{"compound": "ZrPtS2Se2", "space_group": "C2/m", "system": "-0.5% biaxial strain in the (100) plane", "method": "PBE+D3(BJ)", "average volume per atom [Å³/atom]": 21}
{"compound": "EuBi3", "space_group": "P4/mmm", "method": "PET-OMat-S (machine-learned potential)", "average volume per atom [Å³/atom]": 32}
{"compound": "WMoS2Se2", "space_group": "Pm", "system": "+3% biaxial strain in the (001) plane", "method": "PBE+D3(BJ)", "average volume per atom [Å³/atom]": 19}
{"compound": "Zn8S7Te", "space_group": "P3m1", "method": "MACE-MPA-0 (machine-learned potential)", "average volume per atom [Å³/atom]": 21}
{"compound": "rocksalt YbSe", "space_group": "Fm-3m", "system": "+2% (001) biaxial strain", "method": "PBEsol", "remark": "doubtful", "average volume per atom [Å³/atom]": 25, "experiment": "unstrained YbSe (Fm-3m): volume = 22.67 Å³/atom (diffraction)"}
{"compound": "Ti4CN3", "space_group": "C2/m", "system": "+1.5% biaxial strain in the (001) plane", "method": "r2SCAN", "average volume per atom [Å³/atom]": 10}
{"compound": "Pt4GeSi3", "space_group": "Pm", "system": "-2.4% biaxial strain in the (100) plane", "method": "PBEsol", "average volume per atom [Å³/atom]": 15}
{"compound": "LuCu4Al8", "space_group": "I4/mmm", "method": "PET-MAD-S 1.6 (machine-learned potential)", "average volume per atom [Å³/atom]": 15}
{"compound": "1T-SnSe2", "space_group": "P-3m1", "system": "+2% (0001) biaxial strain", "method": "LDA", "average volume per atom [Å³/atom]": 25, "experiment": "unstrained SnSe2 (P-3m1): volume = 25.74 Å³/atom (diffraction)"}
{"compound": "HfMn4P2", "space_group": "Pmn21", "method": "PBE", "average volume per atom [Å³/atom]": 12}
{"compound": "TaTi2SnSe8", "space_group": "P2/m", "method": "r²SCAN+D3(BJ)", "average volume per atom [Å³/atom]": 23}
{"compound": "CuCo2BiO4", "space_group": "C2/m", "method": "MACE-MPA-0 (machine-learned potential)", "average volume per atom [Å³/atom]": 12}
{"compound": "spinel Zr3N4", "method": "TPSS", "average volume per atom [Å³/atom]": 14, "experiment": "Zr3N4 (I-43d): volume = 10.94 Å³/atom (diffraction)"}
{"compound": "Mg2CdZnO4", "space_group": "P3m1", "system": "P3m1-type order, 40% pairs of dissimilar atoms", "method": "MACE-MPA-0 (machine-learned potential)", "average volume per atom [Å³/atom]": 13}
{"compound": "BaSrZr2O6", "space_group": "Amm2", "system": "+3% (010) biaxial strain", "method": "PBE", "average volume per atom [Å³/atom]": 15}
{"compound": "Li2TaSbO6", "space_group": "P4/m", "system": "pressure: 3 GPa", "method": "PET-OMAD-S (machine-learned potential)", "average volume per atom [Å³/atom]": 11}